1. NbTaLi2O6 [R-3]: PET-OMat-S (machine-learned potential) frequency of the lowest Γ-point optical mode (negative values denote imaginary frequencies) -110.4 1/cm
2. TiZrBa2O6 [Amm2]: RPBE formation energy from the elements -3.15 eV/atom
3. WHfO4 [P4/mmm], +0.75% uniaxial strain along [001]: PBEsol V/N 10.2 Å3/atom
4. SnTiS4 [P3m1], at 1.5 GPa: HSE06 calculated direct band gap 1.285 eV
5. Mg2GeSiO6 [R3]: PBE direction-averaged hole mass m_h (harmonic mean) 2.292 mₑ
6. TaCu3As2I2 [Cmm2], -1.5% biaxial strain in the (010) plane: r2SCAN direction-averaged hole mass m_h (harmonic mean) 0.433 mₑ
7. TiHfY2O7 [Cm], -0.5% biaxial strain in the (100) plane: PET-OMAD-S (machine-learned potential) V/N 15.2 Å3/atom
8. TiSi (titanium monosilicide) [Cmmm], at 7.5 GPa: PBEsol maximum first-shell bond length around silicon 2.741 angstrom, relative volume variation -4.660 %
9. ZrHf3O8 [P2/m], at 3 GPa: PET-MAD-S 1.6 (machine-learned potential) V/N 12.4 Å3/atom
10. AlGaAsSb [P3m1]: rSCAN frequency of the lowest Γ-point optical mode (negative values denote imaginary frequencies) 53.39 1/cm
11. MoW2O9 [Cmmm]: PBE (remark: without LO-TO splitting) highest optical phonon frequency at Γ 951 1/cm
12. cubic caesium germanium iodide [Pm-3m], on the lattice of RbGeI3: PBE calculated direct band gap 0.265 eV [measured: unstrained CsGeI3 (R3m): band gap 1.6 eV]